- CaCl2-type O2V: MACE-MPA-0 (machine-learned potential) mean atomic volume 10.3 Å3/atom [observed: O2V (P21/c): volume 9.79 Å³/atom (diffraction)]
- BGaSb2 (R3m): PET-OMAD-S (machine-learned potential) mean atomic volume 22.8 Å3/atom